Simulation summary

* cubic perovskite KNbO₃: MACE-MPA-0+D3(BJ) (machine-learned potential) volume 13.1 Å³/atom [experiment: KNbO3 (P4mm): volume = 12.98 Å³/atom (diffraction)]
* CaZnHf2O6 in P4/mmm: DFT-PBEsol density 6.993 g/cm³, mean distance to the nearest neighbour 2.186 Å, lattice constant a 4.047 Å, lattice constant c 8.097 Å, mean distance from the Hf site to its 6 nearest neighbours 2.024 Å
* tetragonal PbCdH₄ in P4/mmm, no. 123, at 8 GPa: DFT (LDA) density of states within about 0.2 eV of the Fermi level 0.156 states/eV per atom
* In₂Te₃, ultrathin sheet: DFT-r2SCAN density of states within about 0.2 eV of the Fermi level 0.280 states/eV per atom
* trigonal In₄Te₂SeS in P3m1, no. 156, shear strain of +6.75% between the [0001] and [11̄00] directions: B3LYP (remark: doubtful: the step to a band edge, which was taken from another method's bands, may not hold here) theoretical smallest direct gap 0.982 eV
* rhombohedral MgSnAs₂ in R3m, no. 160, +3% strain along the [0001] axis, no transverse cell relaxation: DFT-PBE (remark: doubtful) density of states within about 0.2 eV of the Fermi level 0.093 states/eV per atom
* tetragonal Ga₂AlP₃ in I4̄m2, no. 119, under biaxial strain of +2% in the (110) plane, other dimensions fixed: HSE06@PBE theoretical band gap 2.19 eV
* monoclinic Rb₃FeAs₂O₈ in C2/m, no. 12: PBE+U magnetic moment 0.00 μB/atom